Calculated properties

| formula | symmetry | case | method | remark | result | expt. |
|---|---|---|---|---|---|---|
| CsCoScSe3 | No. 63 | - | r2SCAN+rVV10 | - | average on-site force constant of Cs 32 N/m; average on-site force constant of Co 132 N/m; average on-site force constant of Sc 102 N/m; average on-site force constant of Se 108 N/m | - |
| irarsite (IrAsS) | No. 198 | p-type conduction | r2SCAN with spin–orbit coupling | - | S at carrier concentration 1e+18 cm⁻³ and T = 900 K 780 uV/K; S at carrier concentration 1e+19 cm⁻³ and T = 900 K 582 uV/K; S at carrier concentration 1e+20 cm⁻³ and T = 900 K 386 uV/K; S at carrier concentration 1e+21 cm⁻³ and T = 900 K 203 uV/K | - |
| ScRuSi | P-62m | - | r²SCAN | - | a-axis plasma energy 0.97 eV; ωp (E ∥ c) 4.0 eV | - |
| testibiopalladite (PdSbTe) | - | - | PBEsol with spin–orbit coupling | - | ħω_ph at 50% of cumulative ρ(77 K) 9.4 meV | - |
| Ca2MoO5 | No. 5 | - | r²SCAN | - | specific heat cv at 298 K 0.597 J g⁻¹ K⁻¹ | - |
| MoZn7 | No. 225 | - | r2SCAN with spin–orbit coupling | The undoped crystal's own electrons and holes change the coefficient by 10 μV/K or more up to 10²¹ per cm³ at 300 K, up to 10²¹ at 600 K and up to 10²¹ at 900 K, and the second set's often at heavier doping and lower temperature too. Those values hang on the overlap, and on giving electrons and holes the same relaxation time. HSE06 gives these bands no gap | intrinsic conductivity normalised by the relaxation time τ at 300 K 390 ×10¹⁸ per Ω m s; intrinsic conductivity normalised by the relaxation time τ at 600 K 390 ×10¹⁸ per Ω m s; intrinsic conductivity normalised by the relaxation time τ at 900 K 390 ×10¹⁸ per Ω m s | - |
| M'-fergusonite HoTaO4 | - | - | r²SCAN | - | specific heat cv at 298 K 0.276 J g⁻¹ K⁻¹ | - |
| Sb2Se3 | No. 167 | p-type conduction | r2SCAN with spin–orbit coupling | The undoped crystal's own electrons and holes change the coefficient by 10 μV/K or more up to 10¹⁸ per cm³ at 300 K, up to 10¹⁹ at 600 K and up to 10²⁰ at 900 K, and the second set's often at heavier doping and lower temperature too. Those values, of which some even have their sign reversed, hang on the gap, and on giving electrons and holes the same relaxation time. r2SCAN usually makes a gap too narrow. HSE06 gives these bands a gap of 0.30 eV | S at carrier concentration 1e+18 cm⁻³ and T = 600 K -30 uV/K; S at carrier concentration 1e+19 cm⁻³ and T = 600 K 43 uV/K; S at carrier concentration 1e+20 cm⁻³ and T = 600 K 75 uV/K | - |
| BiSe2 | No. 12 | - | r2SCAN+rVV10 | - | phonon cutoff frequency 268 cm^-1; ⟨ωph⟩ 111 cm^-1; TD derived from the average phonon frequency 213 K; largest phonon band gap 61 cm^-1; zero-point energy (ZPE) 20.6 meV per atom; specific heat cv at 298 K 0.198 J g⁻¹ K⁻¹ | - |
| B1 LaSe | - | - | r²SCAN | - | dimensionless electron–phonon coupling (EPC) strength λ 0.46; share of the total EPC constant due to the three lowest-frequency phonon branches 81 %; critical temperature for superconductivity 0.52 K; anisotropic superconducting transition temperature 0.60 K; critical temperature Tc estimated with McMillan's equation 0.59 K; critical temperature Tc estimated with the Allen–Dynes equation 0.60 K | electron–phonon coupling constant 0.42 (by McMillan's formula, quoted in Table S2 with specific-heat data), superconducting temperature 1.02 K (NaCl type) |
| YBiNi2O6 | No. 146 | - | r2SCAN+U | - | phonon cutoff frequency 611 cm^-1; maximum longitudinal phonon frequency at the Gamma point 607 cm^-1; ⟨ωph⟩ 328 cm^-1; TD derived from the average phonon frequency 629 K; largest phonon band gap 12 cm^-1; zero-point energy (ZPE) 61.0 meV per atom | - |
| BaAgAs | P-6m2 | - | r2SCAN and r2SCAN+rVV10 | - | electronic contribution to the dielectric constant 12.6; ionic permittivity 9.07; real part of the refractive index 3.56; birefringence magnitude 0.984; optical reflectivity at photon energies below Eg 0.315; electronic polarisability 15.6 Å³ per formula unit | - |
| Sr3AgSbO6 | No. 167 | - | r²SCAN | - | computed minimum vertical band gap in the presence of SOC 2.64 eV | - |
| LaYO2(CN2) | No. 156 | temp. 300 K | r²SCAN | - | κL,a 5.8 W/(m·K); b-axis lattice thermal conductivity 5.8 W/(m·K); lattice part of the thermal conductivity along c 3.3 W/(m·K) | - |
| tetragonal LaOF | P4/nmm | at 300 K | r²SCAN | - | lattice thermal conductivity 7.1 W/(m·K); lattice thermal conductivity without isotope scattering 7.1 W/(m·K); κ_lat (grain size 100 nm) 5.2 W/(m·K); lattice contribution to the thermal diffusivity 3.2 mm²/s; constant-volume heat capacity 2.24 MJ/(m³ K); heat-capacity-weighted relative anharmonic linewidth (% of phonon frequency) 2.4 | - |
| KYGeS4 | No. 4 | temp. 600 K | r2SCAN+rVV10 | - | κ-weighted median phonon group velocity for transport along the most conductive direction 1.9 km/s; median τ of heat-carrying phonons along the κ_max direction 3.0 ps | - |
| LaY3Sc4O12 | No. 6 | - | r²SCAN | - | specific heat cv at 298 K 0.509 J g⁻¹ K⁻¹ | - |
| tetragonal scheelite BiVO4 | No. 88 | - | r²SCAN | - | r.m.s. amplitude of thermal vibration of Bi along the c-axis at T = 298 K 0.111 Å; rms displacement of Bi perpendicular to c at 298 K 0.096 Å; r.m.s. amplitude of thermal vibration of V along the c-axis at T = 298 K 0.082 Å; rms displacement of V perpendicular to c at 298 K 0.066 Å; r.m.s. amplitude of thermal vibration of O along the c-axis at T = 298 K 0.100 Å; rms displacement of O perpendicular to c at 298 K 0.099 Å | - |
| LaNiZnSn2 | P4/nmm | - | r²SCAN | - | plasma energy ħω_p 4.1 eV; ⟨v_F²⟩^(1/2) 0.62 ×10⁶ m/s; N(EF) for both spins 0.36 per eV per atom; dimensionless electron–phonon coupling (EPC) strength λ 0.33; electron–phonon transport coupling constant λtr 0.31; median phonon energy weighted by α_tr²F(ω)/ω 11 meV | - |
| Fe3B7O13Cl | R3c | - | r2SCAN+U | - | square root of the per-axis mean-square displacement (MSD) of Fe at 298 K 0.077 Å; square root of the per-axis mean-square displacement (MSD) of B at 298 K 0.062 Å; square root of the per-axis mean-square displacement (MSD) of O at 298 K 0.066 Å; square root of the per-axis mean-square displacement (MSD) of Cl at 298 K 0.101 Å | - |
| SrVO3 | No. 11 | temp. 300 K | r2SCAN+U | - | cubic anharmonic force as a percentage of the harmonic force at classical thermal displacements 16; percent 4-phonon contribution to τ⁻¹ of heat-carrying phonons 8; coherence contribution to lattice thermal conductivity in percent 7 | - |
| Ca5FeO6 | No. 12 | - | r2SCAN+U and HSE06 | - | band center of the strongest IR absorption 276 cm^-1; integrated intensity of the strongest infrared absorption band 2000 km/mol; sum of infrared (IR) band intensities 8246 km/mol; highest LO frequency of the IR-active modes 602 cm^-1 | - |
| Suzuki-type Li6CoCl8 | - | - | HSE06 | - | electronic contribution to the dielectric constant 2.91; real part of the refractive index 1.71; birefringence magnitude 0.000; optical reflectivity at photon energies below Eg 0.068; electronic polarisability 24.8 Å³ per formula unit | - |
| Ga7AlAs8 | No. 216 | Al 2p3/2 core level | HSE06 | - | EB measured from E_VBM 72.87 eV | - |
| rock-salt MgO | - | - | r²SCAN | - | orientation-averaged linear expansion coefficient α(300 K) 10.7 ppm/°C; average linear CTE (300–1000 K) 13.0 ppm/°C; fully quasi-harmonic thermal expansion coefficient at 300 K 11.2 ppm/°C; Grüneisen parameter γ at 300 K 1.58; rate of pressure rise with temperature at constant volume at 300 K 5.2 MPa/K; volumetric expansion from zero-point vibrations relative to the static lattice 1.17 % of volume | linear thermal expansion coefficient 13.5 10⁻⁶/K (average), Grüneisen parameter 1.54 (NaCl structure, from thermal data) |
| ZnPdTeO6 | P-31c | at 300 K | r²SCAN | - | κL,a 11 W/(m·K); b-axis lattice thermal conductivity 11 W/(m·K); lattice part of the thermal conductivity along c 5.4 W/(m·K) | - |
| La2ScInO6 | P21/c | at 300 K | r²SCAN | - | phonon frequency at 50% of cumulative κ_lat (grain size 100 nm) 67 cm^-1; phonon frequency at 90% of cumulative κ_lat (grain size 100 nm) 185 cm^-1 | - |
| NaLuP2S6 | No. 2 | - | r²SCAN | - | band center of the strongest IR absorption 595 cm^-1; integrated intensity of the strongest infrared absorption band 663 km/mol; sum of infrared (IR) band intensities 2827 km/mol; highest LO frequency of the IR-active modes 638 cm^-1 | - |
| Ag6MgF8 | No. 148 | - | r²SCAN | - | electron Fröhlich parameter αe 2.89; electron polaron binding energy Ep 96 meV; electron-polaron mass m_pol 0.92 m0; averaged LO-phonon energy ELO 32 meV | - |
| NdTe2 | P4/nmm | electrons | r2SCAN with spin–orbit coupling | The undoped crystal's own electrons and holes change the coefficient by 10 μV/K or more up to 10²⁰ per cm³ at 300 K, up to 10²¹ at 600 K and up to 10²¹ at 900 K, and the second set's often at heavier doping and lower temperature too. Those values, of which some even have their sign reversed, hang on the overlap, and on giving electrons and holes the same relaxation time. r2SCAN can close a real gap | S at carrier concentration 1e+18 cm⁻³ and T = 900 K 1 uV/K; S at carrier concentration 1e+19 cm⁻³ and T = 900 K 1 uV/K; S at carrier concentration 1e+20 cm⁻³ and T = 900 K 1 uV/K; S at carrier concentration 1e+21 cm⁻³ and T = 900 K 1 uV/K | - |
| defect chalcopyrite MgGa2Se4 | - | - | r2SCAN+rVV10 and r2SCAN | - | frequency of the most intense Raman mode 134 cm^-1; strongest Raman peak area as % of total spectral area 56; scattering efficiency of the most intense Raman band 2000 ×10⁻⁹ per cm per sr; total Raman efficiency S_tot 3600 ×10⁻⁹ per cm per sr; average electronic permittivity εel 5.91 | - |
| spinel MgSc2Se4 | - | - | r²SCAN | - | electronic contribution to the dielectric constant 6.61; ionic permittivity 8.02; real part of the refractive index 2.57; birefringence magnitude 0.000; optical reflectivity at photon energies below Eg 0.194; electronic polarisability 27.1 Å³ per formula unit | - |